Calculated properties

Q: What does PBEsol on HSE06 bands + spin-orbit coupling give for K2Te (Fm-3m) (-2% biaxial strain in the (001) plane)?
A: The μn (directional avg., T = 300 K) is 70.83 cm2/V·s, the electron mobility at 300 K averaged over directions in the strained plane is 70.71 cm2/V·s and the electron mobility perpendicular to the strained plane at 300 K is 71.08 cm2/V·s.

Task: estimate the DFT-PBEsol result for cubic Hf4CN3 (Pm-3m, #221) (remark: doubtful).
Answer: density of states N(E) averaged over approximately EF ± 0.4 eV 0.258 states/eV per atom and mixing energy relative to HfC and HfN in the Fm-3m structure -38.06 meV/atom

As measured, BP (F-43m) at ambient pressure has a Poisson's ratio of 0.19. As measured, BP (zincblende, F-43m) at ambient pressure has a Debye temperature of 1025 K.
Q: What does DFT-PBEsol give for cubic BP (at 10 GPa)?
A: The νH is 0.168, the polycrystalline longitudinal elastic wave velocity vl is 11.78 km s⁻¹, the polycrystalline transverse sound velocity is 7.440 km s⁻¹ and the Debye temperature from elastic wave velocities is 1098 K.

In the lab, V3Si (A15, Cr3Si type, Pm-3n) at ambient pressure shows a = 4.71 Å. In the lab, V3Si (Pm-3n) at ambient pressure shows a density of 5.7 g/cm³ (298 K).
Task: estimate the DFT (r2SCAN) result for A15 V3Si (Pm-3n) (at 3 GPa).
Answer: cell length a 4.655 angstrom, crystallographic density Dx 5.955 g/cm^3, average distance from each atom to its closest neighbor 2.396 angstrom, minimum first-shell distance around V 2.328 angstrom, longest V–X distance (X = first-shell neighbor) 2.851 angstrom and volume change -1.419 %

Task: estimate the DFT (r2SCAN) result for θ-TaN (at 3 GPa).
Answer: density of states N(E) averaged over approximately EF ± 0.2 eV 0.027 states/eV per atom

Q: What does DFT-PBEsol give for B3 BeS (+1% uniaxial strain along [110], other dimensions held)?
A: The strain energy is 0.693 meV/atom and the uniaxial normal stress (compression negative) is 1.904 GPa.

Q: What does optB88-vdW give for TiPdGe (F-43m)?
A: The incompressibility is 131 GPa.

In experiments on V (Im-3m) at ambient pressure, the band gap is 0 eV (a metal, no gap).
Task: estimate the DFT-PBEsol result for cubic V (Im-3m, #229) (at 3 GPa).
Answer: calculated band gap 0.00 eV